First-principles data

[r2SCAN+rVV10 shifted to the HSE06 gap] Br8 Cs3 Ge1 Tl3 (space group R-3m): long-wavelength index of refraction = 1.89, ε_∞ = 3.57, refractive index at a wavelength of 589 nm = 1.96, zero-frequency electronic birefringence Δn(0) = 0.004, Δn(589 nm) = 0.003, Abbe value = 18
[r2SCAN shifted to the HSE06 gap] Cu1 F1 Nb2 O6 Sr1 (space group I-4m2): long-wavelength index of refraction = 2.13, ε_∞ = 4.55, refractive index at a wavelength of 589 nm = 2.23, zero-frequency electronic birefringence Δn(0) = 0.110, Δn(589 nm) = 0.175, photon energy at which the direct absorption coefficient reaches 1 μm⁻¹ = 3.10 eV
[r2SCAN shifted to the HSE06 gap] Ca2 Li4 Mg1 N6 Si2 (space group C2/m): long-wavelength index of refraction = 2.05, ε_∞ = 4.21, refractive index at a wavelength of 589 nm = 2.10, zero-frequency electronic birefringence Δn(0) = 0.049, Δn(589 nm) = 0.052, Abbe value = 30
[r2SCAN shifted to the HSE06 gap] As3 Ge1 Na5 (space group P2₁/c): long-wavelength index of refraction = 2.92, ε_∞ = 8.51, refractive index at a wavelength of 589 nm = 3.35, zero-frequency electronic birefringence Δn(0) = 0.064, Δn(589 nm) = 0.534, photon energy at which the direct absorption coefficient reaches 1 μm⁻¹ = 1.36 eV
[r2SCAN shifted to the HSE06 gap] Ac1 Mo1 O6 Sc1 (space group P312): long-wavelength index of refraction = 2.15, ε_∞ = 4.60, refractive index at a wavelength of 589 nm = 2.23, zero-frequency electronic birefringence Δn(0) = 0.040, Δn(589 nm) = 0.043, Abbe value = 19
[r2SCAN+U shifted to the HSE06 gap] Fe1 O6 Pd1 Te1 (space group C2): long-wavelength index of refraction = 2.60, ε_∞ = 6.78, refractive index at a wavelength of 589 nm = 2.34, zero-frequency electronic birefringence Δn(0) = 0.326, Δn(589 nm) = 0.529, photon energy at which the direct absorption coefficient reaches 1 μm⁻¹ = 1.43 eV
[r2SCAN shifted to the HSE06 gap] Li2La2Ti3O10 (space group I4/mmm): long-wavelength index of refraction = 2.16, ε_∞ = 4.68, refractive index at a wavelength of 589 nm = 2.23, zero-frequency electronic birefringence Δn(0) = 0.021, Δn(589 nm) = 0.015, Abbe value = 26
[r2SCAN shifted to the HSE06 gap] Al6 Mg1 O10 (space group Cm): long-wavelength index of refraction = 1.68, ε_∞ = 2.82, refractive index at a wavelength of 589 nm = 1.69, zero-frequency electronic birefringence Δn(0) = 0.003, Δn(589 nm) = 0.003, Abbe value = 79 [lab value: Al6 Mg1 O10 (spinel, Fd-3m): refractive index = 1.7266 (at 589 nm, synthetic)]
[r2SCAN+rVV10 shifted to the HSE06 gap] Li2In2TeS3 (space group C2): long-wavelength index of refraction = 2.31, ε_∞ = 5.33, refractive index at a wavelength of 589 nm = 2.46, zero-frequency electronic birefringence Δn(0) = 0.039, Δn(589 nm) = 0.047, Abbe value = 10
[r2SCAN+rVV10 shifted to the HSE06 gap] Cd1 Cs2 K2 Sb2 (space group R-3m): long-wavelength index of refraction = 2.38, ε_∞ = 5.66, refractive index at a wavelength of 589 nm = 3.20, zero-frequency electronic birefringence Δn(0) = 0.611, Δn(589 nm) = 1.444, photon energy at which the direct absorption coefficient reaches 1 μm⁻¹ = 2.00 eV
[r2SCAN+rVV10 shifted to the HSE06 gap] C₇H₆N₆O₆ (space group P-1): long-wavelength index of refraction = 1.99, ε_∞ = 3.95, refractive index at a wavelength of 589 nm = 2.18, zero-frequency electronic birefringence Δn(0) = 0.709, Δn(589 nm) = 1.013, Abbe value = 4.3
[r2SCAN+U shifted to the HSE06 gap] perovskite KCoF₃ (space group Pm-3m): long-wavelength index of refraction = 1.50, ε_∞ = 2.25, refractive index at a wavelength of 589 nm = 1.51, Abbe value = 74, photon energy at which the direct absorption coefficient reaches 1 μm⁻¹ = 6.21 eV, calculated absorption onset relative to the band gap = 1.14 eV [lab value: refractive index = 1.468 (powder, at 589 nm, grain immersion), electronic permittivity = 2.18 (infrared reflectivity fit)]
[r2SCAN shifted to the HSE06 gap] Au1 H4 Rb3 (space group Pmmn): long-wavelength index of refraction = 1.96, ε_∞ = 3.85, refractive index at a wavelength of 589 nm = 2.09, zero-frequency electronic birefringence Δn(0) = 0.079, Δn(589 nm) = 0.134, Abbe value = 8.7
[r2SCAN shifted to the HSE06 gap] S6 Sr2 U1 V1 (space group P-1): long-wavelength index of refraction = 2.70, ε_∞ = 7.30, refractive index at a wavelength of 589 nm = 3.38, zero-frequency electronic birefringence Δn(0) = 0.111, Δn(589 nm) = 0.564, photon energy at which the direct absorption coefficient reaches 1 μm⁻¹ = 1.85 eV
[r2SCAN+U shifted to the HSE06 gap] Tl2Cu2NiF6 (space group C2/m): long-wavelength index of refraction = 1.93, ε_∞ = 3.74, refractive index at a wavelength of 589 nm = 2.00, zero-frequency electronic birefringence Δn(0) = 0.202, Δn(589 nm) = 0.233, Abbe value = 17
[r2SCAN+rVV10 shifted to the HSE06 gap] C₅H₃Ag₂N₃O₅ (space group P2₁/c): long-wavelength index of refraction = 1.89, ε_∞ = 3.59, refractive index at a wavelength of 589 nm = 1.95, zero-frequency electronic birefringence Δn(0) = 0.258, Δn(589 nm) = 0.292, Abbe value = 19
[r2SCAN+U shifted to the HSE06 gap] Ra3Fe2O8 (space group R-3m): long-wavelength index of refraction = 2.27, ε_∞ = 5.13, zero-frequency electronic birefringence Δn(0) = 0.431, Δn(589 nm) = 1.117, photon energy at which the direct absorption coefficient reaches 1 μm⁻¹ = 1.85 eV, calculated absorption onset relative to the band gap = 0.20 eV
[r2SCAN shifted to the HSE06 gap] Au1 I4 Na1 O12 (space group P2₁/c): long-wavelength index of refraction = 2.08, ε_∞ = 4.32, refractive index at a wavelength of 589 nm = 2.15, zero-frequency electronic birefringence Δn(0) = 0.338, Δn(589 nm) = 0.388, Abbe value = 20
[r2SCAN shifted to the HSE06 gap] In3 K2 (space group I4/mmm): long-wavelength index of refraction = 4.36, ε_∞ = 19.0, refractive index at a wavelength of 589 nm = 3.95, zero-frequency electronic birefringence Δn(0) = 0.554, Δn(589 nm) = 0.336, photon energy at which the direct absorption coefficient reaches 1 μm⁻¹ = 0.81 eV
[r2SCAN+rVV10 shifted to the HSE06 gap] C2H2O4·2H2O (space group P21/c): long-wavelength index of refraction = 1.56, ε_∞ = 2.42, refractive index at a wavelength of 589 nm = 1.57, zero-frequency electronic birefringence Δn(0) = 0.092, Δn(589 nm) = 0.096, Abbe value = 58
[r2SCAN shifted to the HSE06 gap] Ga1 O6 Os1 Sr2 (space group Fm-3m): long-wavelength index of refraction = 2.23, ε_∞ = 4.97, refractive index at a wavelength of 589 nm = 2.39, photon energy at which the direct absorption coefficient reaches 1 μm⁻¹ = 2.82 eV, calculated absorption onset relative to the band gap = 0.83 eV, photon energy at which the direct absorption coefficient reaches 10 μm⁻¹ = 2.91 eV
[r2SCAN shifted to the HSE06 gap] In1 Na5 O4 (space group Pmmn): long-wavelength index of refraction = 1.68, ε_∞ = 2.82, refractive index at a wavelength of 589 nm = 1.74, zero-frequency electronic birefringence Δn(0) = 0.033, Δn(589 nm) = 0.035, Abbe value = 14
[r2SCAN shifted to the HSE06 gap] F4 O2 Os1 Rb2 (space group C2/m): long-wavelength index of refraction = 1.74, ε_∞ = 3.04, refractive index at a wavelength of 589 nm = 1.78, zero-frequency electronic birefringence Δn(0) = 0.477, Δn(589 nm) = 0.538, Abbe value = 26
[r2SCAN+U shifted to the HSE06 gap] Cs1 O7 Rb2 U2 (space group Cmcm): long-wavelength index of refraction = 1.96, ε_∞ = 3.83, refractive index at a wavelength of 589 nm = 2.01, zero-frequency electronic birefringence Δn(0) = 0.009, Δn(589 nm) = 0.002, Abbe value = 25
[r2SCAN shifted to the HSE06 gap] NaSeH (space group R3m): long-wavelength index of refraction = 1.92, ε_∞ = 3.67, refractive index at a wavelength of 589 nm = 1.99, zero-frequency electronic birefringence Δn(0) = 0.030, Δn(589 nm) = 0.010, Abbe value = 17
[r2SCAN shifted to the HSE06 gap] Mg1 Na1 P1 (space group P4/nmm): long-wavelength index of refraction = 2.44, ε_∞ = 5.96, refractive index at a wavelength of 589 nm = 2.67, zero-frequency electronic birefringence Δn(0) = 0.065, Δn(589 nm) = 0.094, photon energy at which the direct absorption coefficient reaches 1 μm⁻¹ = 2.59 eV
[r2SCAN+U+rVV10 shifted to the HSE06 gap] Cs1 I3 Mn1 (space group P6₃/mmc): long-wavelength index of refraction = 2.00, ε_∞ = 4.01, refractive index at a wavelength of 589 nm = 2.07, zero-frequency electronic birefringence Δn(0) = 0.010, Δn(589 nm) = 0.009, Abbe value = 20
[r2SCAN+rVV10 shifted to the HSE06 gap] Br1 I3 Li4 (space group Pmn2₁): long-wavelength index of refraction = 1.78, ε_∞ = 3.18, refractive index at a wavelength of 589 nm = 1.82, zero-frequency electronic birefringence Δn(0) = 0.007, Δn(589 nm) = 0.009, Abbe value = 30
[r2SCAN+rVV10 shifted to the HSE06 gap] C₆H₈CdI₂N₄ (space group C2/c): long-wavelength index of refraction = 1.85, ε_∞ = 3.42, refractive index at a wavelength of 589 nm = 1.89, zero-frequency electronic birefringence Δn(0) = 0.068, Δn(589 nm) = 0.070, Abbe value = 27
[r2SCAN shifted to the HSE06 gap] Ba2Cu2TeSF2 (space group P4mm): long-wavelength index of refraction = 2.35, ε_∞ = 5.51, refractive index at a wavelength of 589 nm = 2.51, zero-frequency electronic birefringence Δn(0) = 0.129, Δn(589 nm) = 0.198, photon energy at which the direct absorption coefficient reaches 1 μm⁻¹ = 2.69 eV
[r2SCAN shifted to the HSE06 gap] Ho3(SeO3)4F (space group P63mc): long-wavelength index of refraction = 1.78, ε_∞ = 3.16, refractive index at a wavelength of 589 nm = 1.80, zero-frequency electronic birefringence Δn(0) = 0.006, Δn(589 nm) = 0.008, Abbe value = 44
[r2SCAN+U shifted to the HSE06 gap] Hf1 O6 Sc1 W1 (space group P4₂nm): long-wavelength index of refraction = 2.25, ε_∞ = 5.06, refractive index at a wavelength of 589 nm = 2.38, zero-frequency electronic birefringence Δn(0) = 0.047, Δn(589 nm) = 0.076, photon energy at which the direct absorption coefficient reaches 1 μm⁻¹ = 2.14 eV